Computed values

Within DFT-PBEsol, GaAlAsSb (P3m1) (at 4 GPa) (remark: without LO-TO splitting) is found to have a highest Γ-point phonon frequency of 352 1/cm. Ru (+1.5% strain applied along the [11-20] axis) was studied in PET-OMAD-S (machine-learned potential) (remark: without LO-TO splitting), where its highest Γ-point phonon frequency equals 258 1/cm. Within DFT-PBEsol, Cu2Ni3Sn2 (R-3m, #166) (remark: without LO-TO splitting) is found to have a highest Γ-point phonon frequency of 258 1/cm. Sn4STe3 (R-3m) (+2% uniaxial strain along [11-20], other dimensions held) was studied in DFT-PBEsol (remark: without LO-TO splitting), where its highest Γ-point phonon frequency equals 180 1/cm. Within DFT-PBEsol, Ca2PdAu (Fm-3m, #225) ((110) in-plane biaxial strain of -1%) (remark: without LO-TO splitting) is found to have a highest Γ-point phonon frequency of 221 1/cm. Within SevenNet-0 (machine-learned potential), Ti3Ir2AuGa2Al (Amm2, #38) (remark: without LO-TO splitting) is found to have a highest Γ-point phonon frequency of 304 1/cm. Within DFT-r2SCAN, ordered CsLiSe0.5Te0.5 (P4mm, #99) (remark: without LO-TO splitting) is found to have a highest Γ-point phonon frequency of 326 1/cm. Within DFT-PBEsol, ordered Cs0.5Rb0.5AuClF2 (Cm, #8) (remark: without LO-TO splitting) is found to have a highest Γ-point phonon frequency of 582 1/cm. BaAuGa3 (I4mm) was studied in DFT-PBEsol (remark: without LO-TO splitting), where its highest Γ-point phonon frequency equals 180 1/cm. Within PET-MAD-S 1.6 (machine-learned potential), InAl2NP2 (Imm2) (remark: without LO-TO splitting) is found to have a highest Γ-point phonon frequency of 700 1/cm. Within DFT-HSE06, Ti2ZrVGe2 (P-4m2, #115) (remark: without LO-TO splitting) is found to have a highest Γ-point phonon frequency of 343 1/cm. Within DFT-PBEsol, MoC (Cmcm, #63) (at a pressure of 12 GPa) (remark: without LO-TO splitting) is found to have a highest Γ-point phonon frequency of 590 1/cm. Within DFT-PBEsol, InGeTe2 (R-3m, #166) (-0.5% strain applied along the [1-100] axis) (remark: without LO-TO splitting) is found to have a highest Γ-point phonon frequency of 147 1/cm. MgLaAg2Ga2 (P-3m1, #164) was studied in DFT-HSE06 (remark: without LO-TO splitting), where its highest Γ-point phonon frequency equals 217 1/cm. Within DFT-r2SCAN, antifluorite K2O (remark: without LO-TO splitting) is found to have a highest Γ-point phonon frequency of 217 1/cm. V3Ta2MoC6 (P4mm, #99) was studied in DFT-PBEsol (remark: without LO-TO splitting), where its highest Γ-point phonon frequency equals 749 1/cm. InAlPAs (Pmm2) (+1.5% uniaxial strain along [001]) was studied in DFT-PBEsol (remark: without LO-TO splitting), where its highest Γ-point phonon frequency equals 406 1/cm. Within DFT-HSE06, Mo2H (I41/amd) (remark: without LO-TO splitting) is found to have a highest Γ-point phonon frequency of 1319 1/cm. Al4NAs3 (Pmm2, #25) (keeping the Ga4NAs3 lattice) was studied in GFN1-xTB (tight binding) (remark: without LO-TO splitting), where its highest Γ-point phonon frequency equals 429 1/cm. Within DFT-PBEsol, CaAu2Se2 (P-3m1, #164) (keeping the CaAg2Se2 lattice) (remark: without LO-TO splitting) is found to have a highest Γ-point phonon frequency of 171 1/cm. Within GFN1-xTB (tight binding), WSSe (R3m, #160) (remark: doubtful: it relaxed to a cell whose proportions differ from the given one's by over 8%; without LO-TO splitting) is found to have a highest Γ-point phonon frequency of 418 1/cm. Experimentally, WSSe (Janus 2H-type monolayer, P3m1) has a highest zone-centre phonon of 420 cm⁻¹ (monolayer, 298 K, Raman). Within DFT-PBEsol, ordered Mg0.125Cd0.25Zn0.625Te (P3m1, #156) (remark: without LO-TO splitting) is found to have a highest Γ-point phonon frequency of 283 1/cm. Within DFT-PBEsol, SrCa2Te3 (P-3m1, #164) (remark: without LO-TO splitting) is found to have a highest Γ-point phonon frequency of 215 1/cm. Within DFT-PBEsol, AuInSe2 (C2) (remark: without LO-TO splitting) is found to have a highest Γ-point phonon frequency of 218 1/cm.